AgSn₄P₆O₂₄ (space group P-1), at 300 K by r2SCAN meta-GGA → median free path of the heat carriers 16 nm, median heat-carrier lifetime 5.4 ps
AuPd₆Mn₅ (space group Immm), 197Au Mössbauer effect by r2SCAN meta-GGA → ΔE_Q(Au) -0.88 mm/s, main component V_zz of the EFG tensor at Au -8.28 ×10²¹ V/m², electric field gradient asymmetry η at the gold nucleus 0.16
UBi₂Na₃Se₆ (space group C2/m) by r²SCAN+rVV10 → average Bader volume of Na 9.7 Å^3, average Bader volume of Bi 23.5 Å^3, average Bader volume of U 22.6 Å^3, average Bader volume of Se 36.8 Å^3
IrAl₂O₆ (space group P4₂/mnm) by r2SCAN meta-GGA → main component V_zz of the EFG tensor at Ir -40.3 ×10²¹ V/m², electric field gradient asymmetry η at the iridium nucleus 0.77
PtSe₂ (platinum(IV) selenide) (space group P-3m1) by PBE0 (remark: it relaxed far from the starting structure) → formation enthalpy -0.50 eV/atom
m-zirconium oxide, Ga on the Zr site neighboring Ga on the Zr site by HSE06 hybrid DFT → (0/2-) transition level above the valence band 1.60 eV, (0/2-) transition level below the conduction band 3.69 eV
Ru₅Ta₃B₂ (space group P4/mbm), conduction-band electrons by HSE06+SOC → Seebeck coefficient α for a doping density of 1e+21/cm³ at 900 K -5 μV/K
SnAlAu₂ (space group R-3m), 197Au Mössbauer effect by r2SCAN meta-GGA → ΔE_Q(Au) -1.87 mm/s, main component V_zz of the EFG tensor at Au -17.6 ×10²¹ V/m², electric field gradient asymmetry η at the gold nucleus 0.00
Na2CdUSe4 (space group P2/m) by r²SCAN+rVV10 → distance to the convex hull 30 meV per atom
nevskite (bismuth monoselenide) (space group P-3m1), conduction-band electrons by HSE06+SOC → maximum power factor per unit relaxation time (PF/τ) at room temperature 5.7 ×10¹⁰ W/(m K² s), maximum power factor per unit relaxation time (PF/τ) at 600 K 16 ×10¹⁰ W/(m K² s), maximum power factor per unit relaxation time (PF/τ) at 900 K 24 ×10¹⁰ W/(m K² s)
TiEuRbO₄ (space group P4/nmm) by r2SCAN meta-GGA → μ_0M_s 0.70 T
YPtSb (space group F-43m) by GW (G0W0 from r²SCAN) → calculated band gap 0.55 eV [measured: band gap = 0.16 eV (high-temperature resistivity)]
Ir₂CoLa₈ (space group C2/m), 193Ir Mössbauer effect by r2SCAN meta-GGA → ΔE_Q(Ir) -5.32 mm/s, main component V_zz of the EFG tensor at Ir -34.4 ×10²¹ V/m², electric field gradient asymmetry η at the iridium nucleus 0.13
Sr6Bi2O11 (space group P1), electrons by r²SCAN+SOC → Seebeck coefficient α for a doping density of 1e+18/cm³ at room temperature -426 μV/K, Seebeck coefficient α for a doping density of 1e+19/cm³ at room temperature -234 μV/K, Seebeck coefficient α for a doping density of 1e+20/cm³ at room temperature -77 μV/K, Seebeck coefficient α for a doping density of 1e+21/cm³ at room temperature -14 μV/K
cubic Y₃KF₁₀, O on the F site, site 32f at 0.39 0.39 0.39, in the growth that favours it most by r²SCAN with HSE06 band edges → formation energy with the Fermi level at midgap 0.96 eV
ZrS₂ (zirconium(IV) sulfide) (space group P6₃mc) by r²SCAN+SOC (remark: The undoped crystal's own electrons and holes change the coefficient by 10 μV/K or more up to 10¹⁸ per cm³ at 900 K, and the second set's often at heavier doping and lower temperature too. Those values hang on the gap, and on giving electrons and holes the same relaxation time. r2SCAN usually makes a gap too narrow. HSE06 gives these bands a gap of 1.77 eV) → intrinsic thermopower at 600 K -126 μV/K